First-principles data

Q: What does r2SCAN0 give for scheelite-type strontium tungsten oxide?
A: The lattice constant a is 5.411 Å and the c is 11.870 Å.
Experiment gives SrWO4 (I41/a) a = 5.417, c = 11.956 Å (scheelite, powder, XRD Rietveld refinement).

Q: What does revPBE give for defect pyrochlore silver metaantimonate?
A: The calculated energy band gap is 0.06 eV.
In the lab, AgSbO3 (Fd-3m) shows an optical gap of 2.3 eV (at room temperature, by spectroscopic ellipsometry, on a polished pressed pellet).

Q: What does revPBE+D3 give for rock-salt europium monoselenide (Fm3̄m)?
A: The long-wavelength transverse optical (TO) phonon frequency is 151 cm^-1.
Experimentally, EuSe (Fm-3m) has a zone-centre TO phonon of 127 cm⁻¹ (face centered cubic).

Q: What does r2SCANh give for LiCrGe₂O₆ (P2₁/c)?
A: The heat of formation is -2.09 eV/atom.

Q: What does LAK give for KPb₂Cl₅ (potassium lead chloride) (P2₁/c)?
A: The lattice constant a is 8.904 Å, the b-axis lattice constant is 8.046 Å, the c is 12.715 Å and the unit cell parameter beta is 90.04 degrees.

Task: estimate the vdW-DF-cx result for PbB₄O₇ (lead tetraborate) (Pmn2₁).
Answer: average volume per atom 8.6 Å3/atom
In the lab, it shows a volume of 8.58 Å³/atom (293 K, diffraction).

Q: What does revPBE give for Bi₂Ge₃O₉ (P6₃/m)?
A: The bulk elastic modulus is 24 GPa.

Q: What does r2SCANh give for B19 TiPd (Pmma) (remark: in its own antiferromagnetic order)?
A: The net spin moment is 0.00 μB per atom.

Q: What does HSEsol give for antifluorite sodium monosulfide (Fm3̄m)?
A: The single-crystal elastic constant C33 is 58.4 GPa, the single-crystal elastic constant C44 is 19.0 GPa and the single-crystal elastic constant C66 is 19.0 GPa.
Experimentally, it has a C44 of 21.3 GPa (antifluorite).

Task: estimate the PBE result for elpasolite caesium silver bismuth bromide.
Answer: single-crystal elastic constant C33 31.5 GPa, single-crystal elastic constant C44 6.6 GPa and single-crystal elastic constant C66 6.6 GPa
In experiments on it, the C44 is 10.1 GPa (single crystal, 293 K, Brillouin light scattering).

Q: What does LAK give for forsterite (dimagnesium silicate) (Pnma)?
A: The lattice constant a is 10.183 Å, the b-axis lattice constant is 5.974 Å and the c is 4.750 Å.
In experiments on it, a = 10.201, b = 5.984, c = 4.755 Å (diffraction, on the paper's own axes).

Q: What does BLYP give for B1 strontium monoselenide?
A: The orientation-averaged shear modulus G is 25.8 GPa, the Young's modulus of a randomly oriented polycrystal is 63.1 GPa, the polycrystalline Poisson's ratio ν is 0.222, the single-crystal elastic constant C11 is 81.9 GPa, the single-crystal elastic constant C12 is 15.8 GPa and the single-crystal elastic constant C13 is 15.8 GPa.

Q: What does PBE0 give for zircon-type europium(III) vanadate (using the r²SCAN-relaxed structure)?
A: The calculated energy band gap is 4.25 eV.

Task: estimate the HSE06, corrected for spin-orbit coupling result for AuTeI (P21/c).
Answer: calculated energy band gap 1.53 eV
Experimentally, it has an optical gap of 0.9 eV (approximate value, spectral reflectance).

Q: What does mBJ give for Na₂In₂SiS₆ (Cc) (using the r²SCAN-relaxed structure)?
A: The calculated smallest direct gap is 3.69 eV.
Experiment gives it a band gap of 3.27 eV (monoclinic).

Task: estimate the r2SCANh result for beta-dipotassium chromate (remark: without LO-TO splitting).
Answer: top zone-centre optical mode 995 cm^-1

Task: estimate the r2SCANh result for pyrite-type platinum diantimonide.
Answer: single-crystal elastic constant C33 261 GPa, single-crystal elastic constant C44 62.3 GPa and single-crystal elastic constant C66 62.3 GPa
When PtSb2 (Pa-3) is measured, the C44 is 59 GPa (pyrite, single crystal, 298 K, ultrasonic pulse-echo).

Task: estimate the B3LYP result for cubic zirconium tungstate (P2₁3).
Answer: heat of formation -2.76 eV/atom

Q: What does HSE06 with spin-orbit coupling give for antifluorite dipotassium telluride (at the r2SCAN+rVV10 geometry)?
A: The calculated smallest direct gap is 2.82 eV.

Q: What does PBEsol give for GdRh₂ (Fd3̄m)?
A: The spin moment of gadolinium is 6.98 Bohr magnetons.

Q: What does PBEsol give for Eu3S4 (I-43d)?
A: The heat of formation is -2.06 eV/atom.

Q: What does PBE give for tetragonal bismuth(III) oxyiodide (P4/nmm)?
A: The heat of formation is -0.96 eV/atom.

Task: estimate the HSEsol result for cubic caesium silver antimony chloride.
Answer: lattice constant a 10.595 Å
As measured, Cs2AgSbCl6 (Fm-3m) has a = 10.701 Å (powder X-ray diffraction).

Q: What does PBEsol give for β-HfB₂O₅?
A: The average volume per atom is 8.5 Å3/atom.